First-principles data

- tetragonal Zr2AgSn (P4/mmm, #123): r²SCAN modulus of rigidity (G) 34.1 GPa, elastic modulus 92.7 GPa, Poisson ratio (ν) 0.36, crystallographic density D_x 8.10 g/cc, modulus of hydrostatic compression 108 GPa, Ranganathan–Ostoja-Starzewski anisotropy index 2.6
- Y2CuGaGe2 (Pmm2): r²SCAN modulus of rigidity (G) 64.7 GPa, elastic modulus 157 GPa, Poisson ratio (ν) 0.22, crystallographic density D_x 6.33 g/cc, modulus of hydrostatic compression 89.8 GPa, Ranganathan–Ostoja-Starzewski anisotropy index 0.14
- hexagonal Y3CuGeS7 (P63, #173): r²SCAN modulus of rigidity (G) 32.5 GPa, elastic modulus 83.8 GPa, Poisson ratio (ν) 0.29, crystallographic density D_x 4.24 g/cc, modulus of hydrostatic compression 62.3 GPa, Ranganathan–Ostoja-Starzewski anisotropy index 1.5; vs experiment: density = 4.314 g/cm³ (hexagonal, calculated from X-ray cell)
- scheelite-type HfSiO4: r²SCAN modulus of rigidity (G) 123 GPa, elastic modulus 318 GPa, Poisson ratio (ν) 0.29, crystallographic density D_x 7.71 g/cc, modulus of hydrostatic compression 253 GPa, Ranganathan–Ostoja-Starzewski anisotropy index 0.27; vs experiment: density = 7.76 g/cm³ (scheelite type); HfSiO4 (I41/amd): Young's modulus = 297 GPa (powder, nanoindentation)
- orthorhombic ordered Hf0.5Ti0.5Au3 (Pmm2, #25): r²SCAN modulus of rigidity (G) 52.6 GPa, elastic modulus 143 GPa, Poisson ratio (ν) 0.36, crystallographic density D_x 16.7 g/cc, modulus of hydrostatic compression 164 GPa, Ranganathan–Ostoja-Starzewski anisotropy index 0.38
- rhombohedral La6RuRhPt2 (R3, #146): r²SCAN modulus of rigidity (G) 16.0 GPa, elastic modulus 42.6 GPa, Poisson ratio (ν) 0.33, crystallographic density D_x 7.79 g/cc, modulus of hydrostatic compression 41.9 GPa, Ranganathan–Ostoja-Starzewski anisotropy index 0.16
- rhombohedral NaInSe2 (R-3m, #166): r²SCAN modulus of rigidity (G) 27.0 GPa, elastic modulus 67.0 GPa, Poisson ratio (ν) 0.24, crystallographic density D_x 5.10 g/cc, modulus of hydrostatic compression 42.6 GPa, Ranganathan–Ostoja-Starzewski anisotropy index 0.21
- orthorhombic CaPdPt (Imma, #74): r²SCAN modulus of rigidity (G) 51.7 GPa, elastic modulus 136 GPa, Poisson ratio (ν) 0.32, crystallographic density D_x 10.1 g/cc, modulus of hydrostatic compression 126 GPa, Ranganathan–Ostoja-Starzewski anisotropy index 0.31
- tetragonal CaNiGa3Ge (I4mm, #107): r²SCAN modulus of rigidity (G) 43.5 GPa, elastic modulus 110 GPa, Poisson ratio (ν) 0.27, crystallographic density D_x 6.01 g/cc, modulus of hydrostatic compression 78.1 GPa, Ranganathan–Ostoja-Starzewski anisotropy index 0.17
- LaSe2 (P21/c): r2SCAN+rVV10 modulus of rigidity (G) 38.1 GPa, elastic modulus 96.4 GPa, Poisson ratio (ν) 0.26, crystallographic density D_x 6.33 g/cc, modulus of hydrostatic compression 68.3 GPa, Ranganathan–Ostoja-Starzewski anisotropy index 0.26
- orthorhombic ThPd (Pnma, #62): r²SCAN modulus of rigidity (G) 18.5 GPa, elastic modulus 52.4 GPa, Poisson ratio (ν) 0.42, crystallographic density D_x 11.5 g/cc, modulus of hydrostatic compression 105 GPa, Ranganathan–Ostoja-Starzewski anisotropy index 0.61
- YSe2 (P21/c): r²SCAN modulus of rigidity (G) 41.8 GPa, elastic modulus 106 GPa, Poisson ratio (ν) 0.26, crystallographic density D_x 5.87 g/cc, modulus of hydrostatic compression 74.0 GPa, Ranganathan–Ostoja-Starzewski anisotropy index 0.46